CaYPtGa (Amm2) by PBEsol -> density of states N(E) averaged over approximately EF ± 0.2 eV 0.772 states/eV per atom, average Fermi velocity 3.270 10⁵ m/s, Voigt–Reuss–Hill shear modulus 21.53 GPa, Young's modulus E in the Hill approximation 58.33 GPa, ħω_p (directional average) 3.390 eV, ρ × λ (directional average) 16.92 10⁻¹⁶ Ω m²
CCl4 (carbon tetrachloride) (I-42m) by SCAN+rVV10 -> theoretical energy band gap 4.56 eV
TiRuGe (P-6m2) by PBEsol -> elastic-constant Debye temperature TD 310.4 K
Cs3K2AuSb2 (R-3m), +2.4% biaxial strain in the (0001) plane, other dimensions held by HSE06 -> theoretical energy band gap 1.44 eV
t-selenium, pressure: 2 GPa by r²SCAN+rVV10 -> cell volume per atom 24.4 Å3/atom; vs experimental value: Se (P3121) at ambient pressure: volume = 26.10 Å³/atom (diffraction)
AuSb (I4/mmm) by HSE06 -> theoretical energy band gap 0.00 eV
CsRbHOCl (P1), +1.5% biaxial strain in the (001) plane by PBEsol -> cell volume per atom 26.8 Å3/atom
Mg2Cu3Sb (R-3m) by PBEsol -> density of states N(E) averaged over approximately EF ± 0.2 eV 0.268 states/eV per atom, Voigt–Reuss–Hill shear modulus 36.25 GPa, Young's modulus E in the Hill approximation 95.57 GPa, c11 144.5 GPa, c12 55.23 GPa, c13 68.78 GPa
MgCd2SbClI2 (Pm) by r²SCAN+SOC -> cell volume per atom 38.0 Å3/atom
Lu4Se3O4 (Amm2) by OFR2 -> hole conductivity effective mass (directional harmonic mean) 0.162 m0
Ti4CuAg (P4/mmm) by PBEsol+DMFT -> maximum dynamically screened moment of a d shell in the paramagnetic state 0.107 μB, instantaneous d-shell moment (maximum over sites) 1.684 μB, m*/m_band 1.156
Fe2Rh6Al3Ga (I4mm) by PBEsol -> ΔHf -0.67 eV/atom